* Ta3NbW2Ag2 [Pmm2], on the lattice of Ta3NbW2Ru2: HISS+SOC computed band gap 0.0 eV
* NaCuHgSiSSe₃ [#1]: HSE06 computed band gap 1.4 eV
* CsCu₂Cl₂I [#11]: HSE06 computed band gap 3.5 eV
* Pd₈Te [#139], +1% uniaxial strain along [001]: vdW-DF2 computed band gap 0.0 eV
* perovskite bismuth indate [#33], +0.5% biaxial strain in the (010) plane: r2SCAN computed band gap 3.5 eV
* AuPSeS [#1]: optB88-vdW (remark: doubtful: the gap is so narrow that the bands may be crossed or inverted) computed band gap 0.1 eV
* magnesium metagermanate ilmenite, -1.5% biaxial strain in the (10-10) plane: ωB97X computed band gap 11.4 eV; vs experiment: unstrained MgGeO3 (Pbca): optical gap = 5.68 eV (polycrystal, 295 K, diffuse reflectance)
* titanium(IV) oxide-II, -0.5% biaxial strain in the (001) plane: HSE06 computed band gap 4.2 eV; vs experiment: TiO2 (Pbcn): band gap = 3.18 eV (powder, nanostructure, valence-loss EELS and UV-VIS diffuse reflectance)
* CdAlInSeTe₃ [#1]: HSE06 computed band gap 2.0 eV
* ScAgSSe [#8], -2% biaxial strain in the (010) plane: PBE0 computed band gap 2.3 eV
* SnSi₃Ge₃C [#8]: HSE06 computed band gap 0.0 eV
* CdBe₃SeTe₃ [#38]: PBEsol+D3(BJ) computed band gap 1.8 eV